DFT results

| crystal | space group | system | lab value | theory | calculated energy band gap [eV] |
|---|---|---|---|---|---|
| Ca$_{3}$In | Fm$\bar{3}$m | - | - | DFT (LDA) | 0.0 |
| Sr$_{2}$InTaO$_{6}$ | Fm$\bar{3}$m | - | Sr2InTaO6 (P21/c): band gap 3.84 eV (powder, diffuse reflectance) | AM05 | 4.2 |
| Mg$_{2}$Ge$_{2}$N$_{3}$Cl$_{3}$ | R3 | fixed Cd$_{2}$Ge$_{2}$N$_{3}$Cl$_{3}$ cell | - | DFT-PBEsol | 1.6 |
| Sr2NCl | R-3m | -3% biaxial strain in the (0001) plane | - | HSE06@PBE | 3.1 |